DFT results

At the r2SCAN meta-GGA level, MgCdZnSe$_2$S [C2, #5] shows a mean electronic relative permittivity of 5.339 and a long-wavelength refractive index (mean over directions) of 2.311. According to HSE06 hybrid DFT, γ-TaNO (-1.6% biaxial strain parallel to (001)) has a calculated smallest direct gap of 3.693 eV. In the lab, unstrained TaNO (C2/m) shows a smallest direct gap of 2.59 eV (powder, optical). According to HSE06 hybrid DFT, Ba2Zn4BiP3 [C222] (remark: doubtful) has an energy of mixing from BaZn2Bi2 and BaZn2P2 in the I4/mmm structure of 28.91 meV/atom. At the r2SCAN meta-GGA level, Fe9Ge [C2/m] (at 20 GPa) shows a longest distance from Fe to its first shell of neighbours of 2.876 Å and a change in volume of -8.632 %. According to r2SCAN meta-GGA, AuB [P4/nmm, #129] (in the IrB lattice) has a density of states within about 0.2 eV of the Fermi level of 0.305 states/eV per atom, a Drude plasma energy (mean over directions) of 6.312 eV, a Drude plasma energy (in the basal plane) of 5.437 eV, a Drude plasma energy (along c) of 7.772 eV, a resistivity times mean free path, ρλ (mean over directions) of 9.918 10⁻¹⁶ Ω m² and a resistivity times mean free path, ρλ (in the basal plane) of 14.24 10⁻¹⁶ Ω m². According to HSE06+D3(BJ), LuSbI$_6$ [C2, #5] (-1% biaxial strain parallel to (001)) has a lowest optical phonon at the zone centre (negative if imaginary) of 39.31 cm⁻¹. At the r2SCAN meta-GGA level, CdSiSb2 [I-42d] shows an energy of formation of 0.0 eV per atom. At the PET-OMat-S+D3(BJ) (machine-learned potential) level, Al$_4$NP$_3$ [Amm2, #38] shows a lowest optical phonon at the zone centre (negative if imaginary) of 79.94 cm⁻¹. At the DFT-LDA level, Ba2TiPtO6 [Fm-3m] shows a Poisson's ratio (Hill average) of 0.273, a longitudinal speed of sound in a polycrystal of 6.410 km/s, a transverse speed of sound in a polycrystal of 3.580 km/s and an elastic Debye temperature of 514.0 K. According to TM, La2NiN2 [I4/mmm] has a volume of 17 Å³ per atom. At the WC level, B2NP [Pmc21] shows a calculated smallest direct gap of 0.952 eV. According to r2SCAN meta-GGA, BaGa$_2$Al$_4$ [Cmmm, #65] (remark: doubtful: the k-mesh, or the interpolation on it, may be too coarse) has a lattice constant a of 4.468 Å and a lattice constant c of 4.420 Å. According to DFT-LDA, ordered SnTe$_{0.5}$S$_{0.75}$Se$_{0.75}$ [P3m1, #156] (remark: doubtful: the cell and its end members may not have kept one structure) has an energy of mixing from Sn4S5Se3 and Sn4Te5Se3 in the P3m1 structure of 26.14 meV/atom. At the HSE06 hybrid DFT level, RbAg$_2$YCl$_6$ [R$\bar{3}$, #148] shows a calculated smallest direct gap of 4.740 eV, a shear modulus (Hill average) of 4.93 GPa, a Young's modulus (Hill average) of 13.28 GPa, an elastic constant C11 of 26.65 GPa, an elastic constant C12 of 14.35 GPa and an elastic constant C13 of 8.71 GPa. At the PET-OMat-S (machine-learned potential) level, CsRbCaCl$_4$ [I4mm, #107] (-2.4% biaxial strain parallel to (001)) shows a volume of 35 Å³ per atom. According to QSGW, h-BN [P63/mmc] (+1.5% uniaxial strain along [1-100]) has a calculated smallest direct gap of 7.327 eV. As measured, BN (hexagonal (layered), P63/mmc) has a smallest direct gap of 6.42 eV (film, 300 K, photocurrent excitation spectroscopy). At the DFT (PBEsol) level, BaSrIn2N2 [Imma] shows an energy of formation of -0.5 eV per atom. At the HSE06 hybrid DFT level, LaNiO2 [P4/mmm] (-1% biaxial strain in the (100) plane) (remark: doubtful) shows a volume of 13 Å³ per atom. At the r2SCAN meta-GGA level, Zn2HfO4 [Pbam] shows an energy of formation of -2.5 eV per atom. At the MS0 level, TiSnS$_3$Se [Pm, #6] (remark: doubtful: it includes the strain energy of another functional's geometry) shows an energy of formation of -0.8 eV per atom. At the DD-r2SCANH level, ilmenite zinc tin trioxide (-3% biaxial strain parallel to (0001)) shows a calculated smallest direct gap of 4.708 eV. When unstrained ZnSnO3 (R-3) is measured, the band gap is 3.7 eV (powder, optical absorption). At the PET-OMAD-S (machine-learned potential) level, ordered Mg$_{0.5}$Hg$_{0.5}$S [Pmc2$_1$, #26] shows an elastic Debye temperature of 203.1 K. At the PET-OMat-S (machine-learned potential) level, LiCa$_2$PSe [P4/mmm, #123] shows an elastic constant C44 of 7.05 GPa and a Poisson's ratio (Hill average) of 0.275. According to DFT (PBEsol), tetragonal lanthanum orthovanadate [I4$_1$/amd, #141] (P = 3 GPa) (remark: without LO-TO splitting) has a top optical phonon of 888 cm⁻¹. As measured, LaVO4 (P21/c) at ambient pressure has a highest zone-centre phonon of 882 cm⁻¹ (single crystal, polarized Raman). At the optB88-vdW level, Ca4GeTe5 [I4] shows a calculated smallest direct gap of 1.990 eV. At the r2SCAN meta-GGA level, La2SeSO6Cl2 [Pm] shows a mean distance from Se to its 3 nearest neighbours of 1.702 Å and a mean distance from S to its 3 nearest neighbours of 1.546 Å. According to SevenNet-0 (machine-learned potential), SrRhGe$_3$ [I4mm, #107] (P = 2.5 GPa) has a volume of 20 Å³ per atom. According to DFT-LDA, Mn$_3$FeRh$_2$ [P4/mmm, #123] has a density of states within about 0.2 eV of the Fermi level of 1.184 states/eV per atom, a spin polarisation near the Fermi level of 29.26 % and a largest spin moment on one atom of 3.303 μB. According to optB86b-vdW, PtGe2 [Fm-3m] (on the lattice of PtSn2) has a density of states within about 0.2 eV of the Fermi level of 0.576 states/eV per atom and a mean Fermi velocity of 6.971 10⁵ m/s. At the DFT (PBEsol) level, magnesium boronitride [P4/mmm, #123] (P = 10 GPa) shows a bulk modulus of 157 GPa. At the r2SCAN+SOC level, Pt$_2$AgGa [P4/mmm, #123] shows a volume of 15 Å³ per atom. According to HSE06 hybrid DFT, SrAuZnGa [R3m, #160] (remark: without LO-TO splitting) has a top optical phonon of 184 cm⁻¹.